SnAlPt (F$\bar{4}$3m, No. 216) / r2SCAN, from the optical spectrum / plasma energy of the free electrons: 7.24 eV
WV$_2$O$_8$ (P2$_1$2$_1$2$_1$, No. 19), temperature: 150 / r2SCAN+U / lattice thermal conductivity in its best direction at 150 K by the Boltzmann equation in r2SCAN+U: 1.80 W/(m K) / mean lattice thermal conductivity with one isotope of each element at 150 K by the Boltzmann equation in r2SCAN+U: 1.67 W/(m K) / share of the heat-carrying phonons' scattering that is by four-phonon collisions at 150 K by the Boltzmann equation in r2SCAN+U: 12.2 % / free path beyond which half of the heat is carried at 150 K by the Boltzmann equation in r2SCAN+U: 4.7 nm / lattice thermal conductivity along a at 150 K by the Boltzmann equation in r2SCAN+U: 1.80 W/(m K) / lattice thermal conductivity along b at 150 K by the Boltzmann equation in r2SCAN+U: 1.76 W/(m K)
B12 Ta5 Tm1 (Immm, No. 71) / r2SCAN meta-GGA / density: 11.83 g/cm³ / states at Fermi level: 0.257 per eV per atom
Bi2SnS4 (R-3m), wavelength: 940, thickness: 800, diameter: 10, bias: 2.8, gap: HSE06, bands: hse06 / HSE06, with r2SCAN's spin-orbit correction / theoretical band gap in the photodiode: 0.53 eV
Nb$_3$LiO$_5$F$_6$ (C2/c, No. 15), (0 0 1) surface / r2SCAN meta-GGA / surface energy: 0.22 J/m2
Ga$_2$Fe$_9$Ge$_3$Te$_8$ (P$\bar{6}$m2, No. 187) / r2SCAN+DMFT at 600 K with no U on the anions and a fixed double counting, paramagnetic, from the conductivity under 0.5 eV / plasma energy of the conductivity under 0.5 eV by DMFT: 2.49 eV
ZnMgTe$_2$ (P3m1, No. 156) / HSE06 hybrid DFT / theoretical least direct gap: 2.29 eV / theoretical band gap with spin-orbit coupling: 1.99 eV
Co$_2$ZnO$_4$ (P4$_1$22, No. 91) / r2SCAN meta-GGA / volume: 9.8 Å³/atom
In$_2$Sb$_2$Te$_5$ (R$\bar{3}$m, No. 166) / r2SCAN+rVV10 / net moment: 0.00 μB/atom
YZr2N3 (P-3m1), (01-13) surface / r2SCAN meta-GGA / work function: 2.43 eV
GaAlN2 (R3m), temperature: 300, grain: 20 / r2SCAN meta-GGA / lattice thermal conductivity in its best direction at 300 K by the Boltzmann equation in r2SCAN: 169.63 W/(m K) / mean lattice thermal conductivity with one isotope of each element at 300 K by the Boltzmann equation in r2SCAN: 164.53 W/(m K) / share of the heat-carrying phonons' scattering that is by four-phonon collisions at 300 K by the Boltzmann equation in r2SCAN: 2.2 % / free path beyond which half of the heat is carried at 300 K by the Boltzmann equation in r2SCAN: 245.4 nm / lattice thermal conductivity along a at 300 K by the Boltzmann equation in r2SCAN: 169.63 W/(m K) / lattice thermal conductivity along b at 300 K by the Boltzmann equation in r2SCAN: 169.63 W/(m K)
Mn$_4$SbTe$_4$ (I$\bar{4}$, No. 82) / r2SCAN meta-GGA / largest atomic moment: 4.20 μB / magnetisation: 0.70 T / size of the spin polarisation at Fermi level: 100 % / lead of parallel spins over the best other order: 37 meV per magnetic atom
Ga$_3$InO$_6$ (Cm, No. 8) / DD-r2SCANH with spin-orbit coupling / excess of the least direct gap over the band gap by DD-r2SCANH: 0.28 eV
YSb3Se6 (P21/c) / r2SCAN meta-GGA / density: 5.16 g/cm³ / cohesive energy: 3.43 eV/atom
Sn$_4$Zn$_2$Li$_3$ (P6$_3$/mmc, No. 194) / r2SCAN, at 300 K with vibrations / volume at 300 K with vibrations by r2SCAN: 22.06 Å³ per atom; vs measured: volume 21.82 Å³/atom (293 K, diffraction)
ZnSiAs2 (R3m) / r2SCAN+rVV10 / net moment: 0.00 μB/atom
(B3P4H16)(BF4) (Cm), (001) surface / r2SCAN+rVV10 (remark: may be polar) / surface energy: 0.52 J/m2
Au4Al3 (Im-3m) / r2SCAN meta-GGA / bulk modulus: 130 GPa
GaCuSi$_2$As$_4$ (I$\bar{4}$, No. 82) / DD-RSH-CAM with spin-orbit coupling / theoretical excess of the least direct gap over the band gap by DD-RSH-CAM: 0.22 eV
CdSb$_2$ (P4$_1$2$_1$2, No. 92) / HSE06 hybrid DFT / theoretical band gap: 1.20 eV
Al3BS6 (P63) / r2SCAN meta-GGA / shear modulus: 12 GPa / Young's modulus: 33 GPa
Pt$_2$Os (P$\bar{3}$m1, No. 164), (01$\bar{1}$1) surface / r2SCAN+rVV10 / surface energy: 2.38 J/m2
W$_3$Lu$_2$O$_{12}$ (Pm, No. 6) / r2SCAN meta-GGA / density: 4.61 g/cm³
Ni$_3$Ti (P6$_3$/mmc, No. 194) / r2SCAN meta-GGA / bulk modulus: 214 GPa